Calculated properties

- CsMn2P2 (I4/mmm), (101) surface, 7.3 Å film: PBEsol density of states within about 0.2 eV of the Fermi level 0.436 states/eV per atom, spin polarisation near the Fermi level -54.88 %, largest spin moment on one atom 2.939 μB
- Si$_5$C$_4$Ge (Cm), neutral carbon monovacancy (site 3 of 4), supercell size: 30 atoms, reference: pure elements: PET-OMat-S (machine-learned potential) formation energy 2.9 eV
- 1T-VS$_2$ (P$\bar{3}$m1), 2D form, layer count 4: LDA work function 5.7 eV
- NbMoSe$_3$Te (P3m1), neutral molybdenum monovacancy, supercell size: 24 atoms, reference: pure elements: rev-vdW-DF2 formation energy 4.9 eV
- SnPtSe$_4$ (C2/m): PBE+D3(BJ) mean spacing of the layers 5.485 Å
- In$_3$Ga$_2$P$_4$As (Imm2): PET-OMAD-S+D3(BJ) (machine-learned potential) volume 23 Å³/atom
- Hf3S4Se2, sheet: revPBE ionization potential 5.7 eV
- In2AlAs2Sb (P3m1), Te substituting for Sb, under -1.6% of biaxial strain in the (0001) plane (on the ordered crystal's own axes), 1 in 4: PBEsol lattice constant a 4.240 Å, lattice constant c 10.77 Å, mean distance from the doped site to its 4 nearest neighbours 2.857 Å, change in volume per atom 0.680 %
- HfSnSi$_2$O$_8$ (I$\bar{4}$m2), aluminum substitutional on silicon (site 1 of 2), site fraction 1/6: PBEsol (remark: doubtful) net spin moment of the cell 0.486 μB, largest spin moment on one atom 0.041 μB
- CuSnO$_2$ (P4mm), 2D form, layer count 2: r²SCAN+D3(BJ) cleavage energy 0.3 J/m2
- TiIrSi$_2$ (P2$_1$/m): r2SCAN (remark: doubtful: it includes the strain energy of another functional's geometry) formation energy -0.6 eV/atom
- HfZr$_2$SiO$_8$ (I$\bar{4}$), neutral oxygen monovacancy (3-fold site), supercell size: 24 atoms, reference: pure elements: PBE formation energy 6.1 eV
- rock-salt AgCl (Fm-3m): PET-MAD-S 1.6+D3(BJ) (machine-learned potential) volume 21 Å³/atom [observed: volume 21.33 Å³/atom (diffraction)]
- HfZrTiSe$_6$ (P3m1), bromine substitutional on selenium (site 5 of 6), x_Br = 16.7%: rev-vdW-DF2 density of states within about 0.4 eV of the Fermi level 0.352 states/eV per atom
- Al$_3$GaAs$_4$ (Pm$\bar{3}$m): PBE (remark: doubtful) energy of mixing from AlAs and GaAs in the Fm-3m structure 2.893 meV/atom
- RuCoAl$_2$(1 1 0) surface (P4/mmm), film thickness 4.1 Å: PBE (remark: doubtful: it includes the strain energy of another functional's geometry) surface energy 2.3 J/m2
- GeSb$_2$Te$_4$(10$\bar{1}$1) surface (R$\bar{3}$m), film thickness 7.3 Å: PBEsol density of states within about 0.2 eV of the Fermi level 0.486 states/eV per atom
- C54-TiSi$_2$(0 1 0) surface, film thickness 6.2 Å: PBE work function 4.7 eV [observed: TiSi2 (Fddd): work function 4.1 eV]
- W2MoSi6 (Fmmm), neutral Si vacancy (next to 3 Mo, 5 Si and 2 W), 27-atom cell: r2SCAN density of states within about 0.4 eV of the Fermi level 0.332 states/eV per atom
- TiNiSi(1 1 0) surface (F$\bar{4}$3m), film thickness 7.9 Å: r2SCAN ionization potential 4.2 eV
- Al$_2$PAs(11$\bar{2}$0) surface (R$\bar{3}$m), film thickness 16.4 Å: r2SCAN density of states within about 0.2 eV of the Fermi level 0.300 states/eV per atom
- Si$_3$Se$_2$O$_4$ (C2), germanium substitutional on silicon (4-fold site), site fraction 1/9: PET-OMat-S (machine-learned potential) substitution energy 1.7 eV
- AlNi (P4/mmm): MACE-MPA-0 (machine-learned potential) (remark: doubtful: the cell and its end members may not have kept one structure) energy of mixing from Al and Ni in the Fm-3m structure -659.3 meV/atom
- α-cristobalite SiO2 (P41212): MACE-MPA-0 (machine-learned potential) bulk modulus 17 GPa [observed: bulk modulus 16.4 GPa (α-cristobalite, 298 K, adiabatic)]